When BaSr2Zn3O6 in C2 is calculated with LDA, the heat of formation is -2.36 eV/atom. We ran PBE+D3 on SrMg2CO in P3m1 ((10-10) biaxial strain, ε = -2.4%) and found that its strain energy E_s is 8.814 meV/atom and its direction-averaged in-plane stress σ_ip (positive for tension) is -3.887 GPa. When CoPt in Pm-3m is calculated with PBE, the average DOS within approximately ±0.2 eV of the Fermi level is 1.680 states/eV per atom, the spin polarisation near the Fermi level is -88.39 % and the maximum spin magnetic moment on a single atom is 2.038 μ_B. In the lab, CoPt (P4/mmm) shows an ordered moment of 1.7 μB (for Co, on a powder). When GaAl3B2P6 in Cm is calculated with PBE, the volume is 17.5 A^3/atom. When Pb5CdTe6 in C2/m is calculated with PET-MAD-S 1.6 (machine-learned potential) (remark: without LO-TO splitting), the maximum zone-center phonon frequency (no LO-TO splitting) is 111 cm^-1. We ran r2SCAN on Sc2InAl3Mg3O12 in Cm ((001) biaxial strain, ε = +0.5%) (remark: doubtful) and found that its harmonic mean of the directional hole effective masses is 2.383 m_e. When Fe7Co in Immm ((001) biaxial strain, ε = +0.5%) is calculated with PBEsol, the lattice constant a is 2.812 Å, the unit-cell parameter b is 3.967 Å, the unit cell dimension c is 15.78 Å, the volumetric mass density is 8.488 g/cc, the nearest-neighbor distance averaged over all atoms is 2.417 Å and the min. Fe–1NN distance is 2.416 Å. We ran LDA on Y5GaN6 in P-6m2 and found that its harmonic mean of the directional hole effective masses is 0.325 m_e. When Ge3SiO8 in Cmmm ((100) biaxial strain, ε = +0.5%) is calculated with PET-OMat-S (machine-learned potential), the strain energy E_s is 0.891 meV/atom and the direction-averaged in-plane stress σ_ip (positive for tension) is 2.981 GPa. We ran PET-OMat-S+D3(BJ) (machine-learned potential) on ScAl5N6 in C2/m (uniaxial strain ∥ [010]: -1%) and found that its strain energy E_s is 1.383 meV/atom and its axial stress under uniaxial loading (tensile positive) is -5.035 GPa. We ran PBEsol on an ultrathin sheet of MnBi2Te4 (in-plane strain: +3%, biaxial) and found that its maximum spin magnetic moment on a single atom is 4.194 μ_B, its strain energy E_s is 11.17 meV/atom and its mean normal membrane stress (tension positive) is 2.586 N/m. When LiCrOS in P3m1 is calculated with PBEsol (remark: not the ground state), the heat of formation is -1.33 eV/atom. We ran PBEsol on wurtzite SiGe and found that its volumetric mass density is 3.903 g/cc, its nearest-neighbor distance averaged over all atoms is 2.401 Å, its lattice constant a is 3.913 Å, its unit cell dimension c is 6.462 Å and its minimum pair distance r_min around Si sites is 2.401 Å. We ran LDA on an ultrathin sheet of Ge2SSe (in-plane strain: +1.2%, biaxial) (remark: doubtful) and found that its average electron effective mass is 0.20 m_e. When InMnBr3 in R3m is calculated with LAK (remark: not the ground state; doubtful), the harmonic mean of the directional hole effective masses is 0.491 m_e. We ran HSE06 on Ti4N4SO in Cm and found that its calculated VBM–CBM gap is 2.71 eV. We ran revTPSS on an ultrathin sheet of As (arsenic) and found that its conduction band minimum below the vacuum level is 3.75 eV. We ran r2SCAN on Pb4C3Ge in P-4m2 ((001) biaxial strain, ε = -2%) and found that its volume is 21.4 A^3/atom. We ran MACE-MPA-0 (machine-learned potential) on GeZr3O8 in Amm2 and found that its lowest zone-center optical phonon frequency (negative if imaginary) is -40.43 cm^-1. When PbZnI4 in P3m1 (+2.4% biaxial strain in the (0001) plane, other dimensions held) is calculated with PBE+D3(BJ), the average electron effective mass is 0.53 m_e. When CsBiNb2O7 in P4/mmm is calculated with MACE-MPA-0 (machine-learned potential), the volume is 16.3 A^3/atom. When RhPt in P4/mmm ((110) biaxial strain, ε = -1.6%) is calculated with PBEsol, the volume is 14.0 A^3/atom. We ran r2SCAN on Mg4HfTiO8 in P222_1 ((001) biaxial strain, ε = +2.4%) and found that its strain energy E_s is 8.012 meV/atom and its direction-averaged in-plane stress σ_ip (positive for tension) is 4.840 GPa. When Cd5ZnS2Se4 in P3m1 is calculated with PET-OMat-S (machine-learned potential), the bulk modulus K is 49 GPa. When InAl3O6 in Cm is calculated with PBE, the average electron effective mass is 0.34 m_e. We ran WC on Sc2InGaO6 in P-3m1 and found that its calculated VBM–CBM gap is 2.12 eV. When Pt in Fm-3m is calculated with PBEsol (remark: doubtful), the stiffness matrix element C11 is 350.8 GPa and the stiffness matrix element C12 is 251.2 GPa. In experiments on it, the C11 is 358 GPa (extrapolated to 0 K) and the C12 is 250 GPa (single crystal). When fluorite-type nickel disilicide (uniaxial strain ∥ [110]: -1.5%) is calculated with PBE, the volumetric mass density is 4.751 g/cc, the nearest-neighbor distance averaged over all atoms is 2.349 Å, the min. Si–1NN distance is 2.349 Å, the maximum first-shell Si–neighbour separation r_max is 2.359 Å and the average lateral strain is 0.539 %. In the lab, unstrained NiSi2 (Fm-3m) shows a density of 4.83 g/cm³. We ran PET-OMat-S (machine-learned potential) on BaCaNb2O6 in P4/mmm and found that its volume is 13.8 A^3/atom. We ran mBJ on α-SnSe in Pnma (+1.5% shear strain between [001] and [100]) and found that its calculated min. direct gap is 1.056 eV. In the lab, unstrained SnSe (orthorhombic layered Pmcn, Pnma) shows a smallest direct gap of 1.05 eV (300 K, polarised white-light reflection/transmission). When GeZrCSn in R3m is calculated with r2SCAN, the average DOS within approximately ±0.2 eV of the Fermi level is 0.355 states/eV per atom and the Fermi velocity averaged over the Fermi surface is 7.059 10⁵ m/s. We ran rev-vdW-DF2 on WMoSeTe3 in P3m1 ((0001) biaxial strain, ε = -2.4%) and found that its lattice constant a is 3.394 Å, its unit cell dimension c is 13.97 Å, its volumetric mass density is 8.834 g/cc, its nearest-neighbor distance averaged over all atoms is 2.661 Å, its min. Te–1NN distance is 2.715 Å and its maximum first-shell Te–neighbour separation r_max is 2.718 Å.